First-principles data

Task: estimate the HSE06 result for Mg3HfZr5N3 (Cm).
Answer: density of states within about 0.4 eV of the Fermi level 0.427 states/eV per atom

Q: What does HSE06 give for InGa₃Sb₂As₂ (Amm2, No. 38)?
A: The calculated band gap is 0.18 eV.

Q: What does r2SCAN give for Zr₂Ir (I4/mcm, No. 140) (sheared by +4.5% between the [100] and [001] axes)?
A: The lowest optical phonon at the zone centre (negative if imaginary) is 81.82 cm⁻¹.

Task: estimate the AM05 result for La₂AsSe (P4/mmm, No. 123).
Answer: volume 28.2 Å³ per atom

Task: estimate the PET-OMAD-S (machine-learned potential) result for ordered Ge₀.₅Si₀.₅C (R3m, No. 160) (remark: without LO-TO splitting).
Answer: highest zone-center phonon 801 cm⁻¹

Q: What does PET-OMAD-S (machine-learned potential) give for Ca₂AuSn (P4/mmm, No. 123)?
A: The bulk modulus is 47 GPa.

Task: estimate the PET-OMAD-S (machine-learned potential) result for ordered Sn₀.₃₇₅Ge₀.₃₇₅Si₀.₂₅ (R3m, No. 160).
Answer: shear modulus (Hill average) 20.64 GPa, Young's modulus (Hill average) 55.00 GPa, elastic constant C11 84.69 GPa, elastic constant C12 35.33 GPa, elastic constant C13 37.43 GPa and elastic constant C33 105.9 GPa

Q: What does PBEsol give for B2PAs (P-4m2) (at 16 GPa) (remark: without LO-TO splitting)?
A: The highest zone-center phonon is 829 cm⁻¹.

Task: estimate the PBEsol result for LiLuRuH₆ (F4̄3m, No. 216).
Answer: elastic constant C44 57.32 GPa, Poisson's ratio (Hill average) 0.216, longitudinal speed of sound in a polycrystal 4.881 km/s, transverse speed of sound in a polycrystal 2.938 km/s and elastic Debye temperature 479.5 K

Q: What does WC give for Hf₄AlPb (I422, No. 97) (remark: doubtful: it includes the strain energy of another functional's geometry)?
A: The energy of mixing from Hf2Pb and Hf2Al in the I4/mcm structure is -22.04 meV/atom.

Q: What does EAM (force field) give for TaMo₃ (Immm, No. 71)?
A: The volume is 16.1 Å³ per atom.

Task: estimate the r2SCAN result for antimony phosphate (SbPO₄) (Cmcm, No. 63).
Answer: formation energy -2.03 eV per atom

Q: What does PET-OMAD-S (machine-learned potential) give for BaPbW₂O₈ (I4̄m2, No. 119)?
A: The elastic constant C44 is 1.70 GPa, the Poisson's ratio (Hill average) is 0.424, the longitudinal speed of sound in a polycrystal is 3.338 km/s, the transverse speed of sound in a polycrystal is 1.213 km/s and the elastic Debye temperature is 156.1 K.

Q: What does SevenNet-l3i5 (machine-learned potential) give for aluminum selenide (Al₂Se₃) (Imm2, No. 44)?
A: The volume is 26.0 Å³ per atom.
Experiment gives Al2Se3 (Cc) a volume of 24.63 Å³/atom (diffraction).

Task: estimate the PET-MAD-S 1.6 (machine-learned potential) result for NaFeS₃ (R3̄, No. 148) (biaxial ε∥ = +1%, (0001) plane) (remark: doubtful: it relaxed to a cell whose proportions differ from the given one's by over 8%).
Answer: lowest optical phonon at the zone centre (negative if imaginary) 55.43 cm⁻¹

Q: What does PBEsol give for Mg2PbSiSb4 (I-4) (+1.6% biaxial strain in the (001) plane, other dimensions held)?
A: The lowest optical phonon at the zone centre (negative if imaginary) is 37.96 cm⁻¹.